First-principles data

silicon(IV) sulfide (#33), (001) in-plane biaxial strain of +0.75% by HSE06 => volume 23 Å³/atom [experimental value: unstrained SiS2 (I-42d): volume = 21.34 Å³/atom (diffraction)]
Y2IrNi3 (#166) by HSE06 => calculated band gap 0.0 eV
fergusonite lutetium orthoniobate by GGA-PBEsol => formation energy -3.2 eV/atom
Sn3InN (Pm-3m) by mTASK => density of states within about 0.2 eV of the Fermi level 0.419 states/eV per atom
Sc2CoIn (#123) by GGA-PBEsol (remark: without LO-TO splitting) => highest zone-center phonon 260 cm-1
In5P4As (I-4m2) by LDA (remark: without LO-TO splitting) => highest zone-center phonon 334 cm-1
Ti2Ag (#139), uniaxial strain ∥ [100]: +2% by GGA-PBEsol => density of states within about 0.2 eV of the Fermi level 0.631 states/eV per atom, mean Fermi velocity 3.475 10⁵ m/s, energy relative to the unstrained cell 1.317 meV/atom, uniaxial stress, positive in tension 1.862 GPa
Ag2ZnSiS2Se2 (#42) by HSE06 => lowest optical phonon at the zone centre (negative if imaginary) 45.37 cm⁻¹
Hf6MoWCo4 (#139) by BEEF-vdW => lowest optical phonon at the zone centre (negative if imaginary) 57.53 cm⁻¹
GaAlNP (R3m) by PET-OMAD-S (machine-learned potential) (remark: without LO-TO splitting) => highest zone-center phonon 671 cm-1
InAl5N4As2 (#146) by r²SCAN => formation energy -0.8 eV/atom
AuInTe4 (#12) by optB86b-vdW => density of states within about 0.2 eV of the Fermi level 0.525 states/eV per atom
MgCu4Al (F-43m), on the lattice of MgCu4In by rVV10 => density of states within about 0.2 eV of the Fermi level 0.485 states/eV per atom
RuRh2Al3 (P4/mmm) by PET-OMAD-S (machine-learned potential) => formation energy -1.0 eV/atom
SrZn2SiAs (#107) by GGA-PBEsol => density of states within about 0.2 eV of the Fermi level 0.360 states/eV per atom, Drude plasma energy (mean over directions) 4.813 eV, Drude plasma energy (in the basal plane) 3.614 eV, Drude plasma energy (along c) 6.586 eV, resistivity times mean free path, ρλ (mean over directions) 15.76 10⁻¹⁶ Ω m², resistivity times mean free path, ρλ (in the basal plane) 25.03 10⁻¹⁶ Ω m²
Sc2HfN (#71), (001) in-plane biaxial strain of +2.4% by r²SCAN => longest distance from N to its first shell of neighbours 2.257 Å, strain normal to the (001) plane -1.322 %